Simulation summary

tetragonal B₄Sb₂AsP (No. 111)
functional: PET-MAD-S 1.6 (machine-learned potential)
shear modulus (Hill average): 105.5 GPa
Young's modulus (Hill average): 247.5 GPa
elastic constant C11: 229.8 GPa
elastic constant C12: 75.11 GPa
elastic constant C13: 70.75 GPa
elastic constant C33: 242.6 GPa

trigonal ordered In₀.₅Ga₀.₅P (No. 156)
functional: DFT (PBE)
remark: without LO-TO splitting
highest zone-center phonon frequency: 338 cm⁻¹
measured: In0.5Ga0.5P (alloy, F-43m): highest zone-centre phonon = 372 cm⁻¹ (infrared transmission)

I2O5 (P21/c), -1.5% biaxial strain in the (010) plane
functional: r2SCAN meta-GGA
lattice constant a: 10.87 Å
lattice constant b: 5.123 Å
lattice constant c: 8.112 Å
density: 5.139 g/cm³
mean distance to the nearest neighbour: 1.817 Å
shortest distance from O to its first shell of neighbours: 1.776 Å
measured: I2O5 (P21/c): a = 11.036, b = 5.063, c = 8.135 Å (diffraction, on the paper's own axes); unstrained I2O5 (P21/c): density = 4.98 g/cm³ (298 K)

trigonal Zn₆S₅Se (No. 156)
functional: DFT (PBE)
formation energy: -0.79 eV per atom

tetragonal BaO2 (I4/mmm), +1.8% shear strain between [001] and [100]
functional: LAK
hole mass (harmonic mean over directions): 2.942 m_e
energy relative to the unstrained cell: 0.493 meV/atom
shear stress: 0.561 GPa

orthorhombic Cd₃CSe (No. 47)
functional: RPBE
density of states within about 0.2 eV of the Fermi level: 0.146 states/eV per atom

HfSiO4 (Fmmm)
functional: r2SCAN meta-GGA
volume: 23.3 Å³ per atom
measured: HfSiO4 (I41/amd): volume = 10.73 Å³/atom (diffraction)

orthorhombic divanadium pentoxide (No. 59), -2.4% equibiaxial strain in (001)
functional: r2SCAN meta-GGA
lattice constant a: 3.464 Å
lattice constant b: 11.31 Å
lattice constant c: 4.510 Å
density: 3.418 g/cm³
mean distance to the nearest neighbour: 1.687 Å
shortest distance from V to its first shell of neighbours: 1.587 Å
measured: V2O5 (Pmmn): a = 3.564, b = 11.512, c = 4.368 Å (292 K, diffraction, on the paper's own axes); unstrained V2O5 (Pmmn): density = 3.357 g/cm³

hexagonal Mn₃Sn (No. 194), non-spin-polarized
functional: DFT (PBE)
density of states within about 0.2 eV of the Fermi level: 2.397 states/eV per atom

IrCo2Ni (Pmmm), +2.4% shear strain between [010] and [001]
functional: DFT (PBE)
remark: not the ground state
mean distance to the nearest neighbour: 2.496 Å
shortest distance from Ni to its first shell of neighbours: 2.510 Å
longest distance from Ni to its first shell of neighbours: 2.584 Å

cubic CdIn₂ (No. 225)
functional: DFT (PBE)
Drude plasma energy (mean over directions): 7.274 eV
resistivity times mean free path, ρλ (mean over directions): 11.02 10⁻¹⁶ Ω m²
Poisson's ratio (Hill average): 0.427
longitudinal speed of sound in a polycrystal: 2.400 km/s
transverse speed of sound in a polycrystal: 0.854 km/s
elastic Debye temperature: 94.42 K

A15 Zr₃Sn (No. 223)
functional: DFT (PBEsol)
lattice constant a: 5.570 Å
density: 7.542 g/cm³
mean distance to the nearest neighbour: 2.867 Å
measured: a = 5.65 Å (A15, rapidly quenched)

rock-salt ZrN (Fm-3m)
functional: PET-MAD-S 1.6 (machine-learned potential)
formation energy: -1.98 eV per atom
measured: formation enthalpy = -87 kcal/mol (298 K)

cubic ThNi₂ (No. 227)
functional: AM05
volume: 15.6 Å³ per atom
measured: ThNi2 (P6/mmm): volume = 17.34 Å³/atom (diffraction)

orthorhombic ZrW₂TiSi₄ (No. 25)
functional: r2SCAN meta-GGA
remark: doubtful: it includes the strain energy of another functional's geometry
formation energy: -0.19 eV per atom

rhombohedral HfZrNi₂Sn₂ (No. 160), ε_biax = +4.5% in the (11-20) plane, all other strains zero
functional: DFT (PBE)
mean distance to the nearest neighbour: 2.700 Å
shortest distance from Sn to its first shell of neighbours: 2.705 Å
longest distance from Sn to its first shell of neighbours: 2.794 Å

tetragonal SrNi₂Ge₂ (No. 139), at 6 GPa
functional: DFT (PBE)
volume: 17.0 Å³ per atom

trigonal PbHgSeTe (No. 156)
functional: PET-OMAD-S (machine-learned potential)
remark: without LO-TO splitting
highest zone-center phonon frequency: 144 cm⁻¹

cubic lead(II) titanate (No. 221), initial space group: Pm-3m
functional: DFT (PBEsol)
lattice constant a: 3.917 Å
density: 8.374 g/cm³
mean distance to the nearest neighbour: 2.121 Å
shortest distance from Pb to another atom: 2.770 Å
measured: a = 3.97 Å (cubic); PbTiO3 (P4mm): density = 7.78 g/cm³ (ceramic)

Tl2BiSbTe4 (C2/m), +0.75% uniaxial strain along [100]
functional: DFT (PBE)
longest distance from Sb to its first shell of neighbours: 3.115 Å
mean transverse strain: -0.204 %

tetragonal LaZnPO (No. 129), +0.5% equibiaxial strain in (100)
functional: r2SCAN meta-GGA
volume: 18.2 Å³ per atom

orthorhombic titanium orthosilicate (No. 69)
functional: DFT (PBE)
theoretical band gap: 3.36 eV

hexagonal gallium mononitride, at 16 GPa
functional: DFT (PBE)
theoretical band gap: 2.44 eV
measured: GaN (wurtzite, P63mc) at ambient pressure: band gap = 3.4 eV (at Γ)

tetragonal MgVPI (No. 123)
functional: DFT (PBEsol)
net magnetic moment: 0.00 μB per atom